{"compound": "Sn3S2Se4", "system": "sheet, +1.6% biaxial strain in its plane", "method": "PBEsol", "mean distance to the closest neighbouring atom [Å]": 2.651, "height difference Δz between the highest and lowest atoms [Å]": 3.196, "shortest Se–neighbor distance in the first coordination shell [Å]": 2.697, "maximum first-shell bond length around selenium [Å]": 2.732}
{"compound": "Mo2Ni", "space_group": "P-3m1", "system": "on the lattice of Ru2Ni", "method": "PBEsol", "calculated band gap [eV]": 0.0}
{"compound": "intermetallic NaPb", "space_group": "P4/mmm, tetragonal", "method": "r2SCAN", "mean atomic volume [Å3/atom]": 28, "observed": "NaPb (I41/acd): volume = 31.04 Å³/atom (diffraction)"}
{"compound": "europium gold aluminum germanide (EuAu3AlGe6)", "space_group": "R-3c, rhombohedral", "method": "PBE+U", "formation enthalpy [eV/atom]": -0.2}
{"compound": "ScNbGe2F6", "space_group": "Amm2, orthorhombic", "method": "rVV10", "mean atomic volume [Å3/atom]": 15}
{"compound": "barium strontium bismuth oxide (BaSrBi4O12)", "space_group": "P2/m, monoclinic", "method": "r2SCAN", "calculated band gap [eV]": 1.8}
{"compound": "Cd5Hg3S7Se", "space_group": "R3m, rhombohedral", "system": "+4.5% uniaxial strain along [0001]", "method": "LAK", "remark": "doubtful: the gap is so narrow that the bands may be crossed or inverted", "calculated band gap [eV]": 0.1}
{"compound": "VFe2Al", "space_group": "I4/mmm", "system": "on the lattice of MnFe2Al", "method": "PBEsol", "isotropic shear modulus μ (Hill approximation) [GPa]": 157.7, "Young's modulus (Voigt–Reuss–Hill average) [GPa]": 394.5, "elastic tensor component C11 [GPa]": 472.2, "elastic tensor component C12 [GPa]": 161.1, "elastic tensor component C13 [GPa]": 155.5, "elastic tensor component C33 [GPa]": 481.7}